DFT results

At the vdW-DF3-opt1 level, zinc-blende indium antimonide ((111) plane strained biaxially by +1.5%) shows an energy relative to the unstrained cell of 3.531 meV/atom and a mean in-plane stress, positive in tension of 1.209 GPa. According to DFT (r2SCAN), SrAg5 (No. 191) ((11-20) plane strained biaxially by +3%) (remark: without LO-TO splitting) has a highest zone-center phonon of 187 cm⁻¹. At the optPBE-vdW level, MgPtPd2 (No. 123) shows an elastic Debye temperature of 275.4 K. At the mBJ level, delafossite copper gallium oxide (uniaxial strain ∥ [0001]: +0.8%) shows a calculated band gap of 1.34 eV. As measured, unstrained CuGaO2 (R-3m) has a band gap of 2.55 eV (powder, optical absorption). According to GW (G0W0 from PBEsol), body-centered tetragonal zinc oxide (uniaxial strain ∥ [001]: +1.6%) has a calculated band gap of 2.23 eV. As measured, unstrained ZnO (P63mc) has a band gap of 3.4 eV (0 K). According to DFT (r2SCAN), CuGeF6 (No. 2) ((001) plane strained biaxially by -0.5%) has a magnetic moment of 0.12 μB per atom. At the DFT (PBEsol) level, FrGaO2 (No. 122) shows a calculated smallest direct gap of 2.804 eV. According to hybrid DFT (HSE06), Zr2TiCu (No. 123) has a calculated band gap of 0.00 eV. According to hybrid DFT (HSE06), TiWGe (No. 107) has a density of states within about 0.2 eV of the Fermi level of 0.294 states/eV per atom, a mean Fermi velocity of 3.940 10⁵ m/s, a shear modulus (Hill average) of 114.0 GPa, a Young's modulus (Hill average) of 288.4 GPa, an elastic constant C11 of 332.9 GPa and an elastic constant C12 of 138.8 GPa. At the rev-vdW-DF2 level, LaYInAl (No. 216) (with the lattice vectors of LaYInZn) (remark: without LO-TO splitting) shows a highest zone-center phonon of 205 cm⁻¹. At the r2SCAN+SOC level, YPd2Al3 (No. 191) ((10-10) plane strained biaxially by +3%) shows a density of states within about 0.2 eV of the Fermi level of 0.390 states/eV per atom, an energy relative to the unstrained cell of 23.65 meV/atom and a mean in-plane stress, positive in tension of 6.876 GPa. At the r2SCAN+D3(BJ) level, tetradymite-type Sb2SeTe2 (No. 166) (+2.25% shear, axes [1-100] and [0001]) shows an energy relative to the unstrained cell of 0.763 meV/atom and a shear stress of 0.331 GPa.